Calculated properties

Pb4Sn3S7 (C2, no. 5), Ga substituting for Pb (Ga(Pb)) (site 3 of 4), 1 in 8 by HSE06 hybrid DFT -> theoretical energy separation between the highest filled and lowest empty states 0.000 eV
Mo3Co3Al2 (R32, no. 155) by EAM (force field) -> elastic stiffness constant C44 58.87 GPa, ν (Hill average) 0.339, polycrystalline longitudinal sound velocity 5.325 km/s, transverse sound velocity vt of the polycrystalline aggregate 2.627 km/s, θD^el 357.6 K
GaAl5N6 (P3m1, no. 156), neutral antisite Al on the Ga sublattice (Al(Ga)), 48-atom cell, from the pure elements by DFT (PBEsol) -> energy of formation -1.83 eV
YScIn6 (P4/mmm), Ge substituting for In (next to 8 In and 4 Y), 1 in 24 by r2SCAN meta-GGA -> mean density of states in a window of roughly ±0.4 eV centred on EF 0.402 states/eV per atom
Sn2Ge3C(11-20) slab (P3m1, no. 156), 3.9 Å film by HSE06 hybrid DFT (remark: doubtful: this k-mesh is coarse for a metal) -> electron affinity (EA) 4.02 eV
Sc2Cu2Sn(110) slab (Cmmm, no. 65), 15.8 Å film by HSE06 hybrid DFT -> mean density of states in a window of roughly ±0.2 eV centred on EF 0.572 states/eV per atom
Ti4Fe2Ir4Pd2ZnGa3 (Fmm2) by BLYP -> mean density of states in a window of roughly ±0.4 eV centred on EF 0.420 states/eV per atom, spin polarisation of the electronic states near the Fermi level 8.59 %, maximum local spin moment 0.662 μ_B
BaZnSe2 (P42/m, no. 84) by r2SCAN meta-GGA -> cell volume per atom 35.6 A^3/atom
CsCl2 (I4/mmm) by HSE06 hybrid DFT -> theoretical maximum gap around the Fermi energy 4.102 eV, theoretical energy separation between the highest filled and lowest empty states 4.102 eV
In3Ga4Ge2 (P-62m, no. 189) by DFT (PBEsol) (remark: without LO-TO splitting) -> maximum zone-center phonon frequency (no LO-TO splitting) 157 cm^-1
In2GaSb3 (P3m1, no. 156), neutral Sb monovacancy (V(Sb)) (site 3 of 6), 36-atom cell, from the pure elements by PET-OMAD-S (machine-learned potential) -> energy of formation 2.46 eV
Rh2AgZn3 (P4/mmm, no. 123) by HISS -> mean density of states in a window of roughly ±0.4 eV centred on EF 0.189 states/eV per atom
Zr2TiS6 (P-3m1), P substituting for S (site 2 of 3), 1 in 24 by vdW-DF2 (remark: doubtful) -> substitution energy 2.57 eV
Mo3W3Si2 (R32, no. 155) by MS2 -> mean density of states in a window of roughly ±0.4 eV centred on EF 0.441 states/eV per atom, energy relative to the composition-weighted average of Mo3Si and W3Si in their Pm-3n forms 6.115 meV per atom
CdAlSbSe(11-20) slab (R3m, no. 160), 19.5 Å film by DFT (PBEsol) -> surface energy γ 0.46 J/m2
ilmenite-type ZnGeO3(10-11) slab (R-3, no. 148), 12.4 Å film by r²SCAN+D3(BJ) -> ionization energy 7.34 eV
Pt5SSe9 (P3m1), neutral Se vacancy (site 9 of 9), 60-atom cell, from the pure elements by r2SCAN meta-GGA (remark: doubtful: it includes the strain energy of another functional's geometry) -> energy of formation 1.82 eV
LiAlSe2 (I-42d, no. 122) by r2SCAN meta-GGA -> theoretical band-gap energy 3.54 eV [experiment: LiAlSe2 (Pna21): band gap 3.6 eV (powder, optical band gap)]
Sc3RhNi2(110) slab (P4/mmm, no. 123), 8.9 Å film by BEEF-vdW -> WF 3.84 eV
Sc3RuPt2(110) slab (P4/mmm, no. 123), 9.3 Å film by optPBE-vdW -> WF 4.06 eV
Y3Pd (Pnma) by DFT (PBEsol) -> cell volume per atom 26.6 A^3/atom
CaPtGa (P-6m2), (11-20) surface, 10.7 Å film by DFT (PBEsol) -> surface energy γ 1.17 J/m2
Mn2TiS4 (Cm) by HSE06 hybrid DFT (remark: doubtful: it includes the strain energy of another functional's geometry) -> formation energy per atom -0.77 eV per atom
MoCo5 (P-62m), (10-10) surface, 11.3 Å film by r²SCAN+rVV10 (remark: doubtful) -> magnetization M 1.21 μ_B/atom